Computed values

Heusler Mn$_{2}$VGa was studied in PET-OMat (a learned potential that was trained on PBE), at its own relaxed structure and not DFT's, where its formation energy per atom equals -0.2 eV/atom.

galena (lead monosulfide) was studied in HSEsol, where its formation energy per atom equals -0.6 eV/atom. Experiment gives it a formation enthalpy of -98 kJ/mol (298 K).

Tl$_{4}$CdI$_{6}$ [P4/mnc, tetragonal] was studied in r²SCAN, where its formation energy per atom equals -0.8 eV/atom.

Within RPBE, Y$_{5}$Sn$_{3}$ [P6$_{3}$/mcm, hexagonal] is found to have a formation energy per atom of -0.7 eV/atom. When it is measured, the formation enthalpy is -0.7545 eV/atom (calorimetry).